Simulation summary

With GW (G₀W₀@r2SCAN), we obtain for Se1 Te4 Zn5 in Cm, no. 8 (under uniaxial strain of +3% in the [001] direction) a calculated E_gap of 2.15 eV.

Calculations on Mn4Pt2CuAg intermetallic in C222, no. 21 with DFT-PBEsol yield a V/N of 13.6 A^3/atom.

With DFT-PBEsol, we obtain for bcc In a V/N of 25.7 A^3/atom. Experimentally, In (I4/mmm) has a volume of 26.14 Å³/atom (diffraction).

Calculations on Fe2Pd9Bi intermetallic in I4/mmm, no. 139 (at a pressure of 10 GPa) with DFT-PBEsol (remark: not the ground state) yield a unit-cell edge length a of 5.451 Å, a c of 23.02 Å, a mass density of 12.41 g/cm³, an average distance from each atom to its closest neighbor of 2.681 Å, a minimum first-shell coordination distance d_min of Bi of 2.726 Å and a maximum first-shell bond length around bismuth of 2.772 Å.

Calculations on C22H18O2 in P-1, no. 2 (at a pressure of 1 GPa) with DFT (LDA) (remark: doubtful) yield an electron effective mass of 6.70 m_0.

Calculations on As1 Ga2 In1 P2 in Pmm2, no. 25 with DFT-r2SCAN yield an electron effective mass of 0.09 m_0.

Calculations on RuIr8 intermetallic in I4/mmm, no. 139 (under uniaxial strain of +3% in the [100] direction) with DFT-PBEsol yield a V/N of 14.2 A^3/atom.

With HSE06+D3, we obtain for Ag1 C1 N1 O1 in P21/m, no. 11 (remark: doubtful: it relaxed to a cell whose proportions differ from the given one's by over 8%) a V/N of 15.9 A^3/atom. In the lab, it shows a volume of 14.89 Å³/atom (diffraction).

Calculations on C6H16Al2Cl4N2 in P-1 (at 1 GPa) with HSE06+D3(BJ) yield a V/N of 10.4 A^3/atom.

With SevenNet-0 (machine-learned potential), we obtain for NaSc2SbO6 in R3 a formation energy per atom of -2.60 eV/atom.

With HSE06+BSE, we obtain for SrPbW2O8 in I-4 a binding energy E_bind of the lowest momentum-direct exciton of 1.023 eV, an EX (lowest bright state) of 4.254 eV and a n(589 nm) with excitonic effects of 2.200.

With OFR2, we obtain for Mn in Pm-3n, no. 223 a density of states within about 0.2 eV of the Fermi energy of 1.772 states/eV per atom.

With DFT-HSE06, we obtain for Zr6MoWN12 (zirconium molybdenum tungsten nitride) in Cm, no. 8 (+1.5% axial strain along [010] at fixed cross-section) a calculated min. direct gap of 2.804 eV.

With OFR2, we obtain for Ti2CoCuAl4 in R-3m a density of states within about 0.2 eV of the Fermi energy of 0.799 states/eV per atom.

With RS-DDH, we obtain for Sr2AlTaO6 (strontium aluminum tantalum oxide) in P4/mmm, no. 123 (relaxed from P4/mmm polymorph 1) a calculated E_gap of 4.74 eV.

With evGW0@PBEsol, we obtain for C1 Se2 in Pa-3, no. 205 a calculated min. direct gap of 4.605 eV.

With EAM (force field), we obtain for Ag5Al4 intermetallic in Immm, no. 71 ((010) in-plane biaxial strain of -2.4%) (remark: doubtful: it relaxed to a cell whose proportions differ from the given one's by over 8%) a V/N of 16.5 A^3/atom.

With r2SCAN+D3(BJ), we obtain for P in Fmmm, no. 69 (at a pressure of 3 GPa) (remark: doubtful: the k-mesh, or the interpolation on it, may be too coarse) an average distance from each atom to its closest neighbor of 2.269 Å and an average P-site bond length (first coordination sphere) of 2.269 Å.

With DFT-r2SCAN, we obtain for BaSrAgAs (barium strontium silver arsenide) in F-43m, no. 216 a formation energy per atom of -0.83 eV/atom.

Calculations on tetragonal WO3 in P4/nmm, no. 129 ([100]–[001] shear strain: +2.25%) with DFT-HSE06 (remark: doubtful) yield an electron effective mass of 0.28 m_0. As measured, unstrained WO3 (P21/c) has an electron mass of 0.9 m_e (298 K, approximate value).

With DFT-r2SCAN, we obtain for Bi3As5Te6 in Pm (+2% biaxial strain in the (001) plane) a calculated E_gap of 0.00 eV.

Calculations on Ag5Cu2Au intermetallic in P1, no. 1 with DFT-PBEsol yield a density of states within about 0.4 eV of the Fermi energy of 0.282 states/eV per atom and an energy per atom referenced to the Pmm2 atomic arrangement of 13.03 meV atom⁻¹.

Calculations on ZrTi5S8 (zirconium titanium sulfide) in Cmmm, no. 65 (under uniaxial strain of -3% in the [001] direction) with GFN1-xTB (tight binding) yield a V/N of 17.2 A^3/atom.

With DFT-r2SCAN, we obtain for Ge4 Mo1 Ti2 V4 W1 in Cm, no. 8 a V/N of 14.9 A^3/atom.

With DFT-r2SCAN, we obtain for Br2 Cl2 Rb1 Y1 in R3m, no. 160 a formation energy per atom of -2.30 eV/atom.

Calculations on SrAl2S4 (strontium aluminum sulfide) in I422, no. 97 with RPA@r2SCAN yield a formation energy per atom of -1.82 eV/atom.

Calculations on ZrCo5 in Cmmm with PBEsol+DMFT yield a maximum dynamically screened moment of a d shell in the paramagnetic state of 0.605 μB, a maximum short-time (τ = 0) d-shell moment of 1.548 μB and a quasiparticle mass enhancement 1/Z of 1.891.

With PET-OMAD-S (machine-learned potential), we obtain for AuNbN2 in R-3m a bulk modulus B of 205 GPa.

Calculations on Cl1 Hg1 I3 In2 Pb1 in P1, no. 1 (ordering with Cm symmetry, 42% of pairs unlike) with DFT-HSE06 yield a calculated E_gap of 1.47 eV.

With LMBJ, we obtain for Ge1 Mg1 O3 in P21/m, no. 11 (under uniaxial strain of +3% in the [010] direction) an electron effective mass of 0.52 m_0.

Calculations on Ti5MoCu4 intermetallic in P4/mmm, no. 123 (at the lattice parameters of Ti5MoRu4) with DFT-r2SCAN yield an average distance from each atom to its closest neighbor of 2.662 Å and a mean Cu-site bond distance (CN = 8) of 2.674 Å.

With vdW-DF2, we obtain for MgMnCu4Zn2 intermetallic in P4/mmm, no. 123 a formation energy per atom of -0.03 eV/atom.